Computed values

According to DFT (PBEsol), Ta2W2Ge3Si5 [Pm] (+3.6% uniaxial strain along [001]) has a N(E) within ~0.4 eV of E<sub>F</sub> of 0.273 states/eV per atom, an E<sub>strain</sub> of 22.55 meV atom⁻¹ and a uniaxial stress (tension positive) of 13.20 GPa.

According to rev-vdW-DF2, tetragonal Co<sub>2</sub>Sr<sub>3</sub>Se<sub>5</sub>Cl<sub>2</sub> [I4/mmm] has a N(E) within ~0.4 eV of E<sub>F</sub> of 0.581 states/eV per atom.

At the WC level, cubic Ni<sub>2</sub>FeO<sub>4</sub> [Fd-3m] (remark: doubtful) shows a N(E) within ~0.4 eV of E<sub>F</sub> of 0.762 states/eV per atom.

At the DFT (PBE) level, orthorhombic Ni<sub>3</sub>PtSi<sub>4</sub> [Pmc2<sub>1</sub>] (-3% equibiaxial strain in (001)) shows a N(E) within ~0.4 eV of E<sub>F</sub> of 0.283 states/eV per atom and a mean in-plane stress (negative in compression) of -8.946 GPa.

At the DFT (PBE) level, CrN [I4/mmm] (remark: doubtful) shows a N(E) within ~0.4 eV of E<sub>F</sub> of 0.551 states/eV per atom.

At the PBE+SOC level, monoclinic MoW<sub>3</sub> [C2/m] (chemically ordered, R-3m) shows a N(E) within ~0.4 eV of E<sub>F</sub> of 0.517 states/eV per atom.

According to DFT-LDA, hexagonal VNb<sub>4</sub>Se<sub>8</sub> [P6<sub>3</sub>/mmc] has a N(E) within ~0.4 eV of E<sub>F</sub> of 0.450 states/eV per atom, a spin polarisation of the electronic states near the Fermi level of 31.49 % and a maximum local spin moment of 1.681 μ_B.

Experimentally, unstrained Fe3O4 (Fd-3m) has an ordered moment of 3.7 μB (powder, for Fe, 298 K, B (octahedral) site, room temperature uncertain). According to DFT-LDA, magnetite (Fe<sub>3</sub>O<sub>4</sub>) (+2% [001] uniaxial strain, lateral dimensions fixed) has a N(E) within ~0.4 eV of E<sub>F</sub> of 0.531 states/eV per atom, a spin polarisation of the electronic states near the Fermi level of -63.29 % and a maximum local spin moment of 3.446 μ_B.

At the DFT (PBEsol) level, orthorhombic Ga<sub>10</sub>Mn<sub>2</sub>HfSr [Pmmm] (-1.2% equibiaxial strain in (001)) shows a N(E) within ~0.4 eV of E<sub>F</sub> of 0.594 states/eV per atom.

Measurements on unstrained WFeO4 (P2/c) find an ordered moment of 4.75 μB (for Fe, 30 K, neutron powder diffraction). According to DFT (PBEsol), ferberite (WFeO<sub>4</sub>) (shear strain of +0.75% between the [100] and [010] directions) has a N(E) within ~0.4 eV of E<sub>F</sub> of 0.466 states/eV per atom, a spin polarisation of the electronic states near the Fermi level of -99.57 %, a maximum local spin moment of 3.542 μ_B, an E<sub>strain</sub> of 0.093 meV atom⁻¹ and a shear stress component of 0.377 GPa.

According to DFT (PBE), Co2SiO4 [Fd-3m] (+3% biaxial strain in the (001) plane) (remark: doubtful: the average over energy may be far from the value at the Fermi level itself, and can even change the other way) has a N(E) within ~0.4 eV of E<sub>F</sub> of 0.595 states/eV per atom.

At the DFT (PBEsol) level, monoclinic Ti<sub>7</sub>ZrN<sub>4</sub> [Cm] shows a N(E) within ~0.4 eV of E<sub>F</sub> of 0.517 states/eV per atom.

According to r2SCAN+D3(BJ), trigonal AlGa<sub>5</sub>N<sub>5</sub>P [P3m1] (at a pressure of 4 GPa) has a N(E) within ~0.4 eV of E<sub>F</sub> of 0.041 states/eV per atom.

At the rSCAN level, hexagonal Fe<sub>3</sub>LaSi<sub>2</sub> [P6/mmm] (+2.4% (0001) biaxial strain, out-of-plane dimension fixed) shows a N(E) within ~0.4 eV of E<sub>F</sub> of 0.704 states/eV per atom, a maximum local spin moment of 2.477 μ_B and a mean in-plane stress (negative in compression) of 5.323 GPa.

At the DFT (PBEsol) level, cubic Ga<sub>4</sub>Mn [Im-3m] (remark: doubtful) shows a N(E) within ~0.4 eV of E<sub>F</sub> of 0.356 states/eV per atom.

According to DFT (PBE), LiCuTi4S8 [F-43m] (remark: doubtful) has a N(E) within ~0.4 eV of E<sub>F</sub> of 0.493 states/eV per atom.